compound	symmetry	theory	remark	energy of formation [eV per atom]	experiment
β-Si3N4	P63/m	PBEsol+D3	-	-1.42	formation enthalpy -828 kJ/mol (powder, 298.15 K, fluorine combustion calorimetry)
Au3Bi2PS6	P-3m1	TPSS	doubtful: it includes the strain energy of another functional's geometry	0.10	-